Simulation summary

ZnGa₂O₄ (Imma)
functional: PET-OMat-S (machine-learned potential)
remark: without LO-TO splitting
highest Γ-point phonon frequency: 663 1/cm
expt.: ZnGa2O4 (Fd-3m): highest zone-centre phonon = 714 cm⁻¹ (Raman)

W₂CrSe₄Te₂ (P3m1)
functional: HSE06 hybrid DFT
remark: not the ground state; doubtful
calculated smallest direct gap: 1.205 eV

Cd₃PbS₄ (Pm3̄m)
functional: DFT (PBEsol)
enthalpy of formation: -0.51 eV/atom

Pb₄CdS₅ (I4)
functional: DFT (PBEsol)
conduction-band effective mass: 0.20 m_0

TiNbIn2 (P4/mmm)
functional: DFT (PBEsol)
mean ρ0 × λ over crystal directions: 13.97 10⁻¹⁶ Ω m²
ab-plane ρ × λ: 13.57 10⁻¹⁶ Ω m²
ρλ along the c-axis: 14.86 10⁻¹⁶ Ω m²
νH: 0.302

NbWSbP (Imm2)
functional: DFT (PBEsol)
volume per atom: 17.5 Å3/atom

CuNb2S6 (P-1)
functional: HSE06 hybrid DFT
volume per atom: 21.9 Å3/atom

K₂CoF₂Br₂ (C2/m)
functional: r2SCAN meta-GGA
volume per atom: 22.6 Å3/atom